First-principles data

| compound | space group | case | experimental value | method | remark | result |
|---|---|---|---|---|---|---|
| Hf7ZrSi8 | Cm | - | - | PBEsol | - | electronic density of states near the Fermi level (within about 0.4 eV) 0.277 states/eV per atom; mixing enthalpy with respect to Pnma HfSi and Pnma ZrSi 0.191 meV/atom |
| CoAu2Ga2 | P3m1 | - | - | HISS | - | magnetization M 0.40 μB/atom |
| monoclinic Ba₃MoO₆ | C2/m | Pb_Ba defect (6-fold site), 1/12 substitution | - | HSE06 | - | computed largest gap near EF 2.422 eV; computed energy gap between occupied and unoccupied states 2.422 eV |
| cubic PtZn₃ | Pm3̄m | V_Pt⁰ defect, Zn-rich limit, 32-atom supercell | - | r²SCAN+D3(BJ) | - | E_f 0.33 eV |
| AlIn5Ga6O18 | P1 | - | - | HSE06 | - | median optical transition energy E_med 10.88 eV |
| Cs3NaTe4 | Immm | (010) surface, 12.9 Å film | - | r²SCAN | - | computed smallest direct gap 0.362 eV |
| hexagonal HfCo₂Ga | P6₃/mmc | - | - | r²SCAN+rVV10 | - | electronic density of states near the Fermi level (within about 0.4 eV) 1.105 states/eV per atom |
| Fe3Al | - | (10-10) film, about 9 Å thick ({10-10} on the underlying hexagonal axes), with Mn for the outermost Fe | - | PBEsol | - | workfunction 4.70 eV |
| Te4O4SeS3 | Cm | - | - | r²SCAN+D3(BJ) | - | enthalpy of formation -0.54 eV atom⁻¹ |
| Pb4CdSe2Te3 | Cm | S substituting for Se (next to 3 Cd and 3 Pb), 1 in 6 | - | PBEsol | - | lattice parameter a 7.612 Å; length of lattice vector b 4.388 Å; lattice constant c 18.01 Å; doped-site bond distance d_avg, averaged over the 6 nearest neighbours 2.920 Å; per-atom volume change ΔV/V0 -0.663 % |
| trigonal Pd₂Cu₇ | P3̄1m | - | - | r²SCAN | - | average volume per atom 12.4 Å^3/atom |
| orthorhombic NbVMoAl | Ama2 | - | - | BEEF-vdW | - | electronic density of states near the Fermi level (within about 0.4 eV) 1.168 states/eV per atom; mixing enthalpy with respect to Ama2 V₂MoAl and Ama2 Nb₂MoAl 36.63 meV/atom |
| (001) tetragonal Hf₂Sb surface | I4/mmm | 4.7 Å thick | - | HSE06 | doubtful: it includes the strain energy of another functional's geometry | surface energy per unit area 2.39 J m-2 |
| (001) tetragonal PbSnSe₂ surface | P4/nmm | 12.1 Å thick | - | PBEsol | - | mean nearest-neighbor separation 2.815 Å; geometric slab thickness excluding atomic radii 8.844 Å; shortest interatomic contact 2.790 Å |
| tetragonal MnBeSe₂ | P4̄m2 | - | - | PBEsol+DMFT | - | maximum dynamically screened moment of a d shell in the paramagnetic state 4.798 μB; maximum equal-time d-shell moment 4.819 μB |
| (101) tetragonal BaIn₂Te₄ surface | P4/nbm | 5.4 Å thick | - | r²SCAN+D4 | - | VBM depth below vacuum 5.33 eV |
| (001) monoclinic PbSeO₄ surface | P2₁/c | 7.0 Å thick | - | r²SCAN | - | electron affinity 3.87 eV |
| hexagonal SrAuAs | P6₃/mmc | Ge_As defect, 1/8 substitution | - | HSE06 | - | computed energy gap between occupied and unoccupied states 0.000 eV |
| (010) monoclinic MgHg₂Te₃ surface | Cc | 20.6 Å thick | - | PET-OMat-S+D3(BJ) (machine-learned potential) | - | surface energy per unit area 0.37 J m-2 |
| tetragonal LaPd₂Al₄Si | P4/nmm | Sn_Si defect, 1/4 substitution | - | r²SCAN | - | electronic density of states near the Fermi level (within about 0.4 eV) 0.337 states/eV per atom |
| BaPt4Si4 | I4/m | (001) surface, 6.9 Å film | - | MACE-MPA-0 (machine-learned potential) | - | surface energy per unit area 1.02 J m-2 |
| orthorhombic Li₃Ca₂Sc₃ | Amm2 | - | - | HSE12s | - | computed bandgap 0.00 eV |
| YPt2Ga | - | (10-10) film, about 11 Å thick (on the ordered crystal's own axes), with Pd for the outermost Pt | - | HSE06 | - | workfunction 3.43 eV |
| (0001) rhombohedral ScPt₂Zn₂Ga₂ surface | R3̄m | 20.7 Å thick | - | r²SCAN-L | - | electronic density of states near the Fermi level (within about 0.2 eV) 0.463 states/eV per atom |
| Pb4SnZnTe6 | P1 | neutral Pb vacancy (site 2 of 4), 36-atom cell, from the pure elements | - | r²SCAN | doubtful: it includes the strain energy of another functional's geometry | E_f 1.48 eV |
| In3Ga3S2Te4 | Cm | - | - | r²SCAN+D3(BJ) | - | lattice parameter a 18.83 Å; length of lattice vector b 4.008 Å; lattice constant c 10.32 Å |
| monoclinic Ti₃NbCo₈ | Cm | V_Co⁰ defect (site 1 of 4), supercell of 36 atoms | - | SOGGA11 | - | electronic density of states near the Fermi level (within about 0.4 eV) 1.426 states/eV per atom |
| cubic MnFeAl₂ | Fm3̄m | - | - | PBEsol | - | largest on-site spin moment 2.135 μB; Voigt–Reuss–Hill shear modulus 36.58 GPa; Hill Young's modulus EH 102.4 GPa; VRH Poisson's ratio 0.399 |
| Hf2WCr3 | R-3m | - | - | HSE06 | - | single-crystal elastic constant C33 353.6 GPa; single-crystal elastic constant C44 71.95 GPa; VRH Poisson's ratio 0.337 |
| (112̄0) trigonal YScPd₂Ga₂ surface | P3̄m1 | 4.4 Å thick | - | r²SCAN | - | computed bandgap 0.00 eV |
| triclinic CuWO₄ | P1̄ | - | a = 4.71, b = 5.845, c = 4.888 Å (on the paper's own axes) | HSE06 | not the ground state | lattice parameter a 4.795 Å; length of lattice vector b 4.874 Å; lattice constant c 5.946 Å |
| monoclinic Mo₃S₂SeTe₃ | Cm | nanosheet, 1L nanosheet | - | rVV10 | doubtful | electron affinity 4.31 eV |